Computed values

At the r2SCAN meta-GGA level, Ti3TcZn2 (P4/mmm, no. 123) shows a ρ of 6.78 g cm⁻³, an energy relative to competing phases of 5 meV/atom, a cohesive energy E$_c$ of 4.26 eV atom⁻¹ and an electronic density of states at the Fermi level N(E$_F$) of 0.55 per eV per atom.

According to r2SCAN meta-GGA, Gd$_8$Al$_7$SbO$_{24}$ (P$\bar{1}$) has a bulk elastic modulus of 192 GPa.

According to r2SCAN+rVV10, CaRhBi (Pnma) has a bulk elastic modulus of 83 GPa.

According to r2SCANh, Sc$_{16}$W$_{15}$MoN$_{48}$ (R3) has a cell volume per atom of 11.5 Å3/atom.

At the the study of adsorption in BEEF-vdW (on RPBE's structures) level, the (201) surface of Th2Cu2Au (P4/mbm) shows a BEEF-vdW error estimate for E$_{ads}$(H) of 0.07 eV, a BEEF-vdW uncertainty in the adsorption energy of CO of 0.28 eV and a BEEF-vdW ensemble spread of the difference between the H* and CO* binding energies of 0.25 eV.

At the HSE06 hybrid DFT level, Na$_2$CdGeS$_4$ (I$\bar{4}$) shows a net magnetic moment μ of 0.00 μ_B/atom.

At the r2SCAN+rVV10 level, a LiGaS$_2$(101) slab (I$\bar{4}$2d) shows a specific surface energy of 0.73 J/m².

At the the study of a defect (r2SCAN, against HSE06's band edges) level, the point defect H$_{\mathrm{i}}$ in Li$_2$Sr$_2$HfSe$_5$ (C2/m) shows an E$_f$(defect) at E$_F$ = (E$_V$ + E$_C$)/2 for the most favorable chemical potentials of 1.05 eV.

At the r2SCAN for the defects, against the other code's G0W0 band edges level, K$_2$Hf$_2$O$_5$ (Pnna) shows a depth of the n-type pinning level below the G₀W₀ quasiparticle CBM of 1.88 eV.

At the r2SCAN meta-GGA level, ZnBe$_2$Te$_3$ (Cc) shows a net magnetic moment μ of 0.00 μ_B/atom.

At the r2SCAN meta-GGA level, a TiTaN$_2$(110) slab (P4/mmm) shows a work function Φ of 2.85 eV.

At the r2SCAN meta-GGA level, a Nb$_2$W$_3$(103) slab (I4/mmm) shows a specific surface energy of 3.35 J/m².

According to r2SCAN meta-GGA, CsUO$_3$F (P2$_1$/m) has a ρ of 6.34 g cm⁻³, an energy relative to competing phases of 26 meV/atom and a cohesive energy E$_c$ of 5.77 eV atom⁻¹.

According to r2SCAN meta-GGA, the (230) surface of Zn3MoN4 (Pmn21) has a specific surface energy of 1.06 J/m².

At the r2SCAN meta-GGA level, orthorhombic perovskite NaTaO$_3$ (Pnma) shows an ε$_∞$ (r2SCAN) of 4.75.

At the r2SCAN meta-GGA level, gittinsite (CaZrSi$_2$O$_7$) shows a bulk elastic modulus of 147 GPa.

According to r2SCAN meta-GGA, Sc$_3$S$_4$ (I4/mmm) has a γ (most stable face and termination) of 0.52 J/m² and a WF of the most easily formed facet in its most stable termination of 3.70 eV.

At the QSGW with the vertex level, Ruddlesden–Popper Li$_2$SrTa$_2$O$_7$ (Cmcm) shows a bandgap E$_g$ (QSGW + vertex) of 5.38 eV and a vertex-corrected QSGW direct band gap of 5.38 eV. Experiment gives it an optical gap of 3.9 eV (roughly, at an unstated temperature, by diffuse reflectance, on a powder).

According to r2SCAN+rVV10, an Y$_2$Zr$_3$Ge$_4$(100) slab (P2$_1$/c) has a work function Φ of 4.54 eV.

According to r2SCAN meta-GGA, Na2CuP (Cmcm) has an ε$_∞$ (r2SCAN) of 8.89.

At the r2SCAN meta-GGA level, YMgAu (P$\bar{6}$2m) shows a rigidity modulus of 25 GPa and an elastic modulus of 68 GPa.

At the r2SCAN meta-GGA level, Hf$_2$Al$_3$C$_4$ (P6$_3$/mmc) shows a formation energy from the elements of -0.63 eV atom⁻¹.

At the r2SCAN+U level, Gd3MoO7 (P212121) shows a ρ of 7.63 g cm⁻³ and an energy relative to competing phases of 3 meV/atom.

At the r2SCAN disordered spins level, AuCu3-type UAl$_3$ (transition: Néel) shows a mean-field Néel temperature T_N from disordered spin configurations of 522 K.

According to r2SCAN+rVV10, ScCo3C (Pm-3m) has a cell volume per atom of 11.2 Å3/atom.

According to HSE06 hybrid DFT, TiGeO$_4$ (P$\bar{4}$2$_1$m) has a computed E$_g$ of 3.26 eV.

According to r2SCAN meta-GGA, a V$_{20}$Si$_4$C$_7$As(102) slab (Cmm2) has a specific surface energy of 2.61 J/m².

According to r2SCAN meta-GGA, Hf3Ge2 (P4/mbm) (remark: metallic, and in good metals electrons carry most of the heat) has an electronic contribution to the thermal conductivity at 300 K (Wiedemann–Franz law) of 16.00 W m⁻¹ K⁻¹, a Debye sound velocity of 3.07 km s⁻¹, a maximum speed of sound in any direction of 4.90 km s⁻¹, a minimum sound velocity over all directions of 2.43 km s⁻¹, a longitudinal acoustic impedance of the polycrystalline aggregate of 56.8 MRayl and a Cahill minimum thermal conductivity κ$_{min}$ at 300 K of 0.75 W m⁻¹ K⁻¹.

At the r2SCANh level, BiCu$_4$Al$_3$(SO$_4$)$_8$ (C2/m) shows a cell volume per atom of 13.2 Å3/atom.

At the r2SCAN+rVV10 level, a Li$_2$ZrN$_2$(0001) slab (P$\bar{3}$m1) shows a specific surface energy of 0.70 J/m².

According to r2SCAN, against HSE06's band edges, Cu on Al's site in zinc-blende AlP (F-43m) has a donor ionisation energy (E$_C$ − E$_D$) of 2.03 eV, a photon energy ħω_max at the maximum of the defect emission band of 0.50 eV and a classical capture barrier height in the configuration coordinate diagram of 0.39 eV.

At the r2SCAN meta-GGA level, TiMnGe (P$\bar{6}$2m) shows a formation energy from the elements of -0.58 eV atom⁻¹.